First-principles data

dipraseodymium trioxide (Pr2O3) (P-3m1) by SevenNet-0 (machine-learned potential) -> cell volume per atom 16.1 Å³/atom [expt.: Pr2O3 (P321): volume 15.40 Å³/atom (diffraction)]
Nb2S8SnZr (P3m1) by GFN1-xTB (tight binding) (remark: doubtful: it relaxed to a cell whose proportions differ from the given one's by over 8%) -> cell volume per atom 17.6 Å³/atom
Ag2PbS4Zn (I-42m), +2.4% biaxial strain in the (100) plane by PBE+D3(BJ) -> cell volume per atom 23.5 Å³/atom
N6Nb3Ta2Zr (C2/m), at 12 GPa by PBEsol -> cell volume per atom 10.4 Å³/atom
SnSiO4 (C2) by PBE+U -> cell volume per atom 17.6 Å³/atom
dineodymium trisulfide (Nd2S3) (P-3m1) by SevenNet-0 (machine-learned potential) -> cell volume per atom 25.6 Å³/atom
ordered ZnSe0.5Te0.5 (P3m1) by SevenNet-0 (machine-learned potential) -> cell volume per atom 26.6 Å³/atom
cadmium monoxide (CdO) (P63mc) by PBEsol -> cell volume per atom 16.3 Å³/atom [expt.: CdO (Fm-3m): volume 12.94 Å³/atom (diffraction)]
2H β-gallium monoselenide, +1.6% biaxial strain in the (0001) plane by PET-MAD-S 1.6+D3(BJ) (machine-learned potential) -> cell volume per atom 25.0 Å³/atom [expt.: unstrained GaSe (P63/mmc): volume 24.13 Å³/atom (diffraction)]
Ba2NbO6Sn (P4/mmm) by SevenNet-l3i5 (machine-learned potential) -> cell volume per atom 14.7 Å³/atom
HfSi2V (Pmmm) by PET-MAD-S 1.6 (machine-learned potential) -> cell volume per atom 15.1 Å³/atom
lead metagermanate (PbGeO3) (Cm) by PET-OMAD-S (machine-learned potential) -> cell volume per atom 15.2 Å³/atom [expt.: PbGeO3 (R-3): volume 17.08 Å³/atom (293 K, diffraction)]
Co5Ni (P2/m), -0.75% biaxial strain in the (001) plane by PBEsol -> cell volume per atom 10.3 Å³/atom
MnPTe3 (C2/m) by rev-vdW-DF2 -> cell volume per atom 26.8 Å³/atom
T′-phase praseodymium cuprate, +0.5% biaxial strain in the (001) plane by PBE -> cell volume per atom 13.5 Å³/atom [expt.: unstrained Pr2CuO4 (I4/mmm): volume 13.69 Å³/atom (diffraction)]
ordered TiSi0.75Ge0.25 (P2/m) by PBEsol -> cell volume per atom 14.5 Å³/atom
GePb2S3 (P-3m1), +1.2% biaxial strain in the (0001) plane by SevenNet-l3i5 (machine-learned potential) -> cell volume per atom 25.0 Å³/atom
AgLi3 (Fm-3m) by PBEsol -> cell volume per atom 16.1 Å³/atom
BiClHg2 (R3m) by PBE -> cell volume per atom 38.4 Å³/atom
GeO8Pb2Si (Pm) by SevenNet-l3i5+D3(BJ) (machine-learned potential) -> cell volume per atom 11.3 Å³/atom
ordered Hf0.5Ti0.5O2 (P-4m2) by PBEsol -> cell volume per atom 10.2 Å³/atom
rutile-type zirconium(IV) oxide by r2SCAN -> cell volume per atom 12.9 Å³/atom [expt.: ZrO2 (P21/c): volume 11.88 Å³/atom (diffraction)]
rock salt indium mononitride (Fm-3m) by PBEsol (remark: doubtful) -> cell volume per atom 12.6 Å³/atom [expt.: InN (P63mc): volume 15.39 Å³/atom (diffraction)]
O2PbSTi (P4/mmm) by rev-vdW-DF2 -> cell volume per atom 15.4 Å³/atom